Computed values

rock salt LaS by LDA => N(E) within ~0.2 eV of EF 0.466 states/eV per atom, mean carrier speed at the Fermi energy 8.604 10⁵ m/s, isotropic shear modulus μ (Hill approximation) 40.63 GPa, modulus of elasticity (Hill average) 106.9 GPa, C11 235.9 GPa, C12 27.46 GPa
K2Te3 (No. 62), +2.25% biaxial strain in the (001) plane by GGA-PBE (remark: doubtful: the k-points may have missed a band edge, or a crossing of bands) => computed minimum direct band gap 0.700 eV
GeP8Si3Sn2 (No. 6) by GGA-PBEsol => formation energy 0.04 eV atom⁻¹
infinite-layer CaCoO2 (No. 123) by PW91+U => magnetic moment per atom 0.70 μ_B/atom
CaCuS2 (No. 123) by SevenNet-0 (machine-learned potential) => volume 20.2 Å3/atom
Ba3SrNb2O9 (P-3m1), +2% uniaxial strain along [0001], other dimensions held by GGA-PBEsol => total energy per atom referenced to zero strain 1.700 meV atom⁻¹, axial stress under uniaxial loading (tensile positive) 1.956 GPa
Ca3CrO6Zn (No. 167) by PBE+U => computed E_CBM − E_VBM over the mesh k-points only (may exceed the true Eg, taken as 0 if below 0.1 eV) 1.33 eV
TeZn (No. 181) by PBE+D3 => volume 25.5 Å3/atom [experiment: TeZn (F-43m): volume = 28.22 Å³/atom (diffraction)]